DFT results

crystal, space group, case, theory, remark, result, experiment
Bi2Te3, R-3m, -, PBE+D3(BJ), -, length of lattice vector a 4.387 Å; unit cell dimension c 30.26 Å; density 7.909 g cm⁻³; mean nearest-neighbor separation 3.104 Å; shortest bond length from Bi to its first coordination sphere 3.070 Å; d_max from Bi to its first coordination shell 3.242 Å, "a = 4.387, c = 30.498 Å (rhombohedral tetradymite, hexagonal setting, powder X-ray diffraction), density 7.74 g/cm³ (hexagonal, 298 K)"
TiSiN₂O, Cc, +1.2% (010) biaxial strain, r²SCAN, -, d_max from Ti to its first coordination shell 1.941 Å; (010) out-of-plane strain -1.304 %, -
mercuric bromide, P4₂/nmc, -2% (001) biaxial strain, r2SCAN+D3(BJ), without LO-TO splitting, highest Γ-point phonon frequency 171 cm-1, -
Si2N2O, Cmc21, -2% uniaxial strain along [100], BLYP+D3, doubtful, hole effective mass (harmonic mean over directions) 2.507 m_0, -
Al₃NP₂, P3m1, -, GGA-PBE, -, density 2.527 g cm⁻³; mean nearest-neighbor separation 2.144 Å; length of lattice vector a 3.634 Å; unit cell dimension c 9.012 Å; average first-shell bond length around the Al site 2.221 Å, -
mu-Nb6Fe7, R-3m, -1% biaxial strain in the (0001) plane, MEAM (force field), -, mean atomic volume 14.3 Å3/atom, -
ZrMoTe₄, P2/m, -, revPBE, doubtful: it includes the strain energy of another functional's geometry, E_form -0.41 eV/atom, -
La₂Pb, P6₃/mmc, -, r²SCAN, without LO-TO splitting, highest Γ-point phonon frequency 107 cm-1, -
S, P3121, +2.4% biaxial strain in the (11-20) plane, PBE+D3(BJ), without LO-TO splitting, highest Γ-point phonon frequency 460 cm-1, unstrained S (Fddd): highest zone-centre phonon 476.8 cm⁻¹ (vibrational spectroscopy below 20 K)
Ca₃ZnO₄, Pm-3m, -, SevenNet-l3i5 (machine-learned potential), without LO-TO splitting, highest Γ-point phonon frequency 404 cm-1, -
ordered Mg₀.₇₅Zn₀.₂₅O, R-3m, -0.5% strain applied along the [11-20] axis, r2SCANh, -, calculated minimum vertical band gap 4.785 eV, -
SnGe₂Se₃, Cm, -, r²SCAN, -, E_form -0.24 eV/atom, -
ordered Zr₀.₂₅Ti₀.₇₅O₂, P3m1, -, RPBE, -, calculated minimum vertical band gap 3.448 eV, -
MoNbCN, P4/mmm, -, GGA-PBE, -, E_form -0.37 eV/atom, -
Sc₃Y₃AlN₇, Cm, -, PET-MAD-S 1.6 (machine-learned potential), -, B0 161 GPa, -
Ge₂ZrTiO₆, P4/mmm, under an applied pressure of 6 GPa, SevenNet-0 (machine-learned potential), -, mean atomic volume 12.7 Å3/atom, -